r²SCAN+rVV10 gives gadolinium sesquichloride (No. 12) a mean atomic volume of 26.6 A^3/atom. Measurements on Gd2Cl3 (C2/m) find a volume of 26.74 Å³/atom (diffraction). HSE06 gives Rb2BaOsO6 (No. 148) a mean atomic volume of 17.6 A^3/atom. PBE gives LaBiBr6 (No. 146) a mean atomic volume of 45.2 A^3/atom. PBEsol predicts that RbMn2PTe (I4mm) has a mean atomic volume of 23.7 A^3/atom. r²SCAN+rVV10 gives KNaAu2O4 (Amm2) a mean atomic volume of 14.4 A^3/atom. r²SCAN+U gives Cs3Co2O5 (No. 8) a mean atomic volume of 20.4 A^3/atom. PBE predicts that Ta2MoCo3 (No. 166) has a mean atomic volume of 13.8 A^3/atom. r2SCAN predicts that Ba2TcO3(OH)2 (No. 10) has a mean atomic volume of 13.4 A^3/atom. r2SCAN gives A15 Ti3Ir (No. 223) (spin-unpolarized) a mean atomic volume of 15.6 A^3/atom. Experimentally, Ti3Ir (Pm-3n) has a volume of 15.64 Å³/atom (diffraction). r2SCAN gives ReGeAs (No. 11) a mean atomic volume of 16.2 A^3/atom. r²SCAN+rVV10 predicts that SO2Cl2 (Fdd2) has a mean atomic volume of 20.7 A^3/atom. r²SCAN+U+rVV10 gives manganese oxyhydroxide (No. 9) a mean atomic volume of 9.2 A^3/atom. Experiment gives MnO(OH) (Pnma) a volume of 8.72 Å³/atom (diffraction). r²SCAN+rVV10 predicts that GdRhF6 (No. 148) has a mean atomic volume of 14.1 A^3/atom. r2SCAN gives CsTlIn2Te4 (No. 97) a mean atomic volume of 37.3 A^3/atom. r²SCAN+rVV10 predicts that Ba2CaBr6 (No. 87) has a mean atomic volume of 32.9 A^3/atom. r2SCAN predicts that CsZnRh2Te6 (No. 162) has a mean atomic volume of 35.8 A^3/atom.